DFT results

| Compound | Space group | Functional | V/N [Å³/atom] | experiment |
|---|---|---|---|---|
| Cd2 Sb2 Sr1 | P-3m1 | LDA | 28 | volume 30.04 Å³/atom (diffraction) |